Simulation summary

Formula & Symmetry & System & Functional & Remark & Result & measured \\
\hline
VZn3 & Pm-3m & Nb substituting for V, 1 in 8 & PBEsol & - & lattice parameter along the a axis 3.782 Å; doped-site bond distance d$_{avg}$, averaged over the 12 nearest neighbours 2.714 Å; relative change in mean atomic volume 1.279 % & - \\
ZrGeSi$_{4}$N$_{8}$ & #6 & - & PBE & doubtful: the cell and its end members may not have kept one structure & energy of mixing ΔE$_{mix}$ (reference states: GeSi$_{2}$N$_{4}$ and ZrSi$_{2}$N$_{4}$, both in space group Pm) 19.54 meV atom⁻¹ & - \\
TiVO4 & I-4m2 & (100) surface, 3.7 Å film & SevenNet-l3i5 (machine-learned potential) & - & E$_{surf}$ 0.45 J/m² & - \\
In$_{3}$GaN$_{4}$ & #156 & - & LDA & - & volume per atom 14.3 Å3/atom & - \\
Ba2TiO4 & I4/mmm & (001) surface, 6.7 Å film & PBE & - & ⟨d$_{NN}$⟩ 2.219 Å; slab thickness d between the centres of the outermost atoms 3.929 Å; min. internuclear distance 1.964 Å & - \\
2H-WSSe & - & freestanding sheet, 2 ML & HSE06 & - & calculated lowest direct band-gap energy E$_{dir}$ 1.628 eV & WSSe (alloy, P63/mmc): optical gap 1.77 eV (1 layer, micro-photoluminescence peak) \\
Ga$_{2}$S$_{2}$Te & #109 & point defect As$_\text{Te}$, 12.5% As-doped & PBEsol & - & total spin magnetic moment of the cell 1 μB; highest spin magnetic moment among all atomic sites 0.785 μB & - \\
ZrPtS$_{2}$Se$_{2}$ & - & point defect I$_\text{S}$ (next to 1 Pt and 2 Zr) in a sheet, 8.33% I-doped & PBEsol & doubtful & electron affinity (EA) 5.36 eV & - \\